First-principles data

Crystal & Symmetry & System & Functional & Remark & Result & lab value \\
\hline
WMo2S6 (tungsten molybdenum sulfide) & #156 & -1% uniaxial strain along [11-20] & PBE0@PBE & - & calculated E_gap 2.0 eV & - \\
Mg3CdHgSSe4 & #6 & +1.2% biaxial strain in the (001) plane & DFT-PBEsol & - & a 7.378 Å; unit-cell parameter b 4.277 Å; c 17.10 Å; density 4.563 g/cm³; average nearest-neighbor distance 2.558 Å; distance from cadmium to the closest atom in its first coordination shell 2.590 Å & - \\
β-Si3N4 & P63/m & -1.5% uniaxial strain along [0001], other dimensions held & DFT-PBE & doubtful & effective mass of electrons 0.71 m0 & Si3N4 (amorphous): electron mass 0.5 m_e (film, approximate value) \\
TiWO5 (titanium tungsten oxide) & #6 & - & DFT-PBEsol & - & atomic volume 12 Å^3/atom & - \\
Ta3NbC4 (tantalum niobium carbide) & #139 & -2.25% uniaxial strain along [100] & DFT-PBEsol & - & density of states N(E) averaged over approximately E_F ± 0.2 eV 0.311 states/eV per atom; strain energy 15.24 meV per atom; uniaxial stress σ (positive in tension) -19.62 GPa & - \\
SnO2 & P3121 & - & HSE06@PBE & - & calculated E_gap 3.3 eV & SnO2 (rutile, P42/mnm): band gap 3.8 eV (powder, UV-vis-NIR diffuse reflectance) \\
rock-salt PbTe & Fm-3m & - & rSCAN & - & atomic volume 35 Å^3/atom & volume 33.61 Å³/atom (298 K, diffraction) \\
Li2TaNbO6 (lithium tantalum niobium oxide) & #146 & +2.4% biaxial strain in the (0001) plane & DFT-PBEsol & - & effective mass of electrons 1.19 m0 & - \\
cubic SrHfO3 & - & - & DFT-HSE06 & - & calculated min. direct gap 5.688 eV & SrHfO3 (Pnma): band gap 6.1 eV (film, spectroscopic ellipsometry) \\
CoVO4 (cobalt vanadium oxide) & #65 & - & DFT-PBEsol & - & density of states N(E) averaged over approximately E_F ± 0.4 eV 0.532 states/eV per atom & - \\
chalcopyrite MgSiN2 & - & - & DFT (LDA) & - & E − E(Pna21) 28.87 meV per atom & - \\
Pt-Cu-Al compound PtCuAl & #156 & - & EAM (force field) & doubtful: it relaxed to a cell whose proportions differ from the given one's by over 8% & bulk modulus K 148 GPa & - \\
RuO2 (ruthenium oxide) & #205 & - & DFT (LDA) & - & density of states N(E) averaged over approximately E_F ± 0.4 eV 0.470 states/eV per atom; VRH shear modulus G 172.0 GPa; isotropic Young's modulus in the Voigt–Reuss–Hill (VRH) scheme 442.2 GPa; second-order elastic constant C11 544.1 GPa; second-order elastic constant C12 242.9 GPa; second-order elastic constant C44 188.0 GPa & C44 144 GPa (cubic Pa-3, Brillouin scattering) \\
Sb2Se3 & Pnma & +1% uniaxial strain along [010] & HSE06@PBE & - & calculated E_gap 1.2 eV & unstrained Sb2Se3 (orthorhombic, Pnma): band gap 1.2 eV \\
CuAlCl4 (copper aluminum chloride) & #112 & +1.5% shear strain between [001] and [110] & PET-OMat-S (machine-learned potential) & - & strain energy 0.194 meV per atom; shear stress σ_s 0.155 GPa & - \\
PtNi3Ge2Si2 & #6 & +1.5% biaxial strain in the (001) plane, other dimensions held & DFT-PBE & - & density of states N(E) averaged over approximately E_F ± 0.2 eV 0.313 states/eV per atom; strain energy 6.421 meV per atom; ⟨σ_∥⟩ (tension positive) 4.808 GPa & - \\
Sr2HfZrO6 (strontium hafnium zirconium oxide) & #123 & - & DFT-PBEsol & - & atomic volume 14 Å^3/atom & - \\
Al4NAs3 & #25 & - & DFT-PBEsol & - & calculated E_gap 0.0 eV & - \\
BaSr3F8 (barium strontium fluoride) & #166 & - & DFT-PBEsol & - & effective mass of electrons 0.50 m0 & - \\
SrCd3F8 (strontium cadmium fluoride) & #221 & at 2 GPa & DFT-PBEsol & - & lowest zone-center optical phonon frequency (negative if imaginary) 71.96 1/cm; ⟨ε_∞⟩ 2.706; static refractive index n(0) averaged over directions 1.645; signed birefringence (n_ε − n_ω) 0.000 & - \\
BaNiIn4 & Pmma & - & DFT-PBE & - & atomic volume 26 Å^3/atom & - \\
Ni-Al compound Ni3Al2 & #123 & +2.25% biaxial strain in the (001) plane, other dimensions held & DFT-PBEsol & - & magnetic moment per atom 0.0 μB/atom & - \\
KCl (potassium chloride) & - & - & revPBE & - & Poisson's ratio from the Hill-averaged bulk and shear moduli 0.247; longitudinal acoustic velocity (polycrystalline average) 3.665 km s⁻¹; speed of sound (shear waves, polycrystal) 2.125 km s⁻¹; Θ_D (elastic) 214.7 K & Poisson's ratio 0.27 (sylvite), longitudinal speed of sound 3.915 km/s (NaCl structure, polycrystal, derived from elastic constants and density, VRH average), transverse speed of sound 2.18 km/s (sylvite, isotropic polycrystal average), Debye temperature 235 K (cubic) \\
GaAl3As4 (gallium aluminum arsenide) & #6 & +1.5% shear strain between [001] and [100] & DFT-PBE & - & effective mass of electrons 0.10 m0 & - \\